ScOs3B4 (Cmcm): theory against experiment

Volume
- calculated, PBE: 10.78 Å³/atom
- calculated, r2SCAN: 10.67 Å³/atom
- calculated, r2SCAN+rVV10: 10.61 Å³/atom
- measured: 10.68 Å³/atom (diffraction)